Calculated properties

SOGGA run on cubic ZrFeIrIn (space group F-43m), on the lattice of TiFeIrIn (remark: without LO-TO splitting) finished: highest phonon wavenumber at q = 0 (without LO–TO splitting) = 257 cm-1
PET-OMat-S (machine-learned potential) run on rhombohedral CsScSTe (space group R3m) finished: elastic modulus C44 = 21.80 GPa, Voigt-Reuss-Hill Poisson ratio ν_VRH = 0.250, longitudinal wave velocity of the polycrystalline aggregate = 3.775 km s⁻¹, transverse sound velocity v_t of the polycrystalline aggregate = 2.181 km s⁻¹, elastic Debye temperature θ_D = 229.4 K
PBEsol+SOC run on tetragonal CaCuTeF (space group P4/nmm), +1.5% biaxial strain in the (001) plane finished: calculated minimum direct energy gap = 1.528 eV
PBEsol+SOC run on tetragonal ZrV3Ru4 (space group P4/mmm) finished: near-Fermi-level density of states (DOS, window half-width ≈ 0.2 eV) = 1.157 states/eV per atom, largest on-site spin moment = 1.050 μ_B, maximum absolute site-resolved orbital moment m_orb = 0.013 μ_B
SevenNet-0 (machine-learned potential) run on TaNbGe (space group Fmmm), -2% uniaxial strain along [001] (remark: without LO-TO splitting) finished: highest phonon wavenumber at q = 0 (without LO–TO splitting) = 254 cm-1
AFQMC run on rhombohedral BaSrAsI (space group R3m) finished: cohesive energy (E_coh) = 3.658 eV/atom
r²SCAN run on orthorhombic Hf3TiIn (space group Imm2), +3% uniaxial strain along [100] finished: near-Fermi-level density of states (DOS, window half-width ≈ 0.2 eV) = 0.898 states/eV per atom, strain energy E_s = 3.412 meV per atom, applied uniaxial stress (σ > 0 for tension) = 1.839 GPa
HISS run on rhombohedral TlBiTe2 (space group R3m) finished: calculated minimum direct energy gap = 1.025 eV
LDA run on hexagonal AlZr4InC2 (space group P-6m2) finished: heat of formation = -0.75 eV/atom
optB86b-vdW run on tetragonal ZnCN2 (space group I-42d) finished: average volume per atom = 13.1 Å3/atom; vs expt.: volume 13.16 Å³/atom (293 K, diffraction)
r2SCAN+SOC run on monoclinic WAs2 (space group C2/m), +1.2% biaxial strain in the (010) plane finished: calculated band-gap energy = 0.00 eV
GGA-PBEsol run on tetragonal Nb2PdNiZn2In2 (space group P-4m2) finished: elastic modulus C33 = 144.5 GPa, elastic modulus C44 = 27.71 GPa, Voigt-Reuss-Hill Poisson ratio ν_VRH = 0.414, longitudinal wave velocity of the polycrystalline aggregate = 4.422 km s⁻¹, transverse sound velocity v_t of the polycrystalline aggregate = 1.696 km s⁻¹, elastic Debye temperature θ_D = 227.5 K
r²SCAN run on triclinic SiGeO4 (space group P1), +0.5% biaxial strain in the (100) plane finished: lattice parameter a = 4.904 angstrom, lattice parameter b = 7.429 angstrom, unit cell dimension c = 7.471 angstrom, crystal density = 3.478 g cm⁻³, avg. NN distance r_NN = 1.652 angstrom, shortest Ge–neighbor distance in the first coordination shell = 1.728 angstrom
r²SCAN run on trigonal Pt2Al3 (space group P-3m1) finished: lattice parameter a = 4.206 angstrom, unit cell dimension c = 5.194 angstrom, crystal density = 9.829 g cm⁻³, avg. NN distance r_NN = 2.513 angstrom; vs expt.: a = 4.208, c = 5.172 Å (Ni2Al3 type); Pt2Al3 (phase not stated): density 9.862 g/cm³ (phase stable below 1794 K, X-ray)
r²SCAN run on Nb2Rh2BiSb (space group P-4m2) finished: spin polarization near the Fermi level = 65.85 %, largest normal-mode wavenumber at the simulation cell's Brillouin-zone center = 221.7 cm-1, mixing enthalpy with respect to F-43m NbRhSb and F-43m NbRhBi = -7.660 meV per atom
HSE run on Cd4S3Te (space group Cm), -1% uniaxial strain along [100] finished: average volume per atom = 27.7 Å3/atom
SevenNet-l3i5 (machine-learned potential) run on orthorhombic Pb3CdTeS3 (space group Pmmm) (remark: doubtful: the cell and its end members may not have kept one structure) finished: mixing enthalpy with respect to Pmmm Pb3CdS4 and Pmmm Pb3CdTe4 = 52.26 meV per atom
GGA-PBEsol run on MgY3S (space group Pm-3m) finished: Voigt-Reuss-Hill Poisson ratio ν_VRH = 0.241, longitudinal wave velocity of the polycrystalline aggregate = 5.445 km s⁻¹, transverse sound velocity v_t of the polycrystalline aggregate = 3.181 km s⁻¹, elastic Debye temperature θ_D = 347.1 K
vdW-DF run on rhombohedral Na2SrSnBr6 (space group R3) finished: average volume per atom = 35.5 Å3/atom
r²SCAN run on wurtzite BeS, +2% biaxial strain in the (0001) plane finished: strain energy E_s = 8.030 meV per atom, avg. in-plane stress (+ = tension) = 4.401 GPa
GGA-PBEsol run on rhombohedral MgZnGa4O8 (space group R3m) finished: elastic modulus C33 = 311.3 GPa, elastic modulus C44 = 72.43 GPa, Voigt-Reuss-Hill Poisson ratio ν_VRH = 0.301, longitudinal wave velocity of the polycrystalline aggregate = 7.178 km s⁻¹, transverse sound velocity v_t of the polycrystalline aggregate = 3.830 km s⁻¹, elastic Debye temperature θ_D = 586.0 K
PET-OMAD-S (machine-learned potential) run on rhombohedral CdZn4S3Se2 (space group R3m) finished: wavenumber of the lowest-lying optical phonon at the Brillouin zone centre (negative if imaginary) = 31.97 cm-1, orientation-averaged phonon thermal conductivity at 300 K = 5.481 W/(m K), phonon thermal conductivity perpendicular to the c-axis at 300 K = 6.345 W/(m K), c-axis component of the lattice thermal conductivity tensor at 300 K = 3.751 W/(m K), average lattice thermal conductivity of the isotopically pure crystal at 300 K = 5.665 W/(m K)
r²SCAN run on RbRhF6 (space group R-3m) finished: calculated band-gap energy = 0.28 eV
r²SCAN run on tetragonal BeZnO2 (space group I-42d) finished: calculated band-gap energy = 3.36 eV